Calculated properties

When Fe2TiSn (Fm-3m) is measured, the volume is 14.01 Å³/atom (diffraction). We ran r²SCAN+rVV10 on Heusler Fe$_2$TiSn and found that its volume is 14.2 Å³ per atom.

When Ba$_2$Ta$_2$O$_7$ [No. 63] is calculated with r²SCAN+rVV10, the volume is 14.5 Å³ per atom.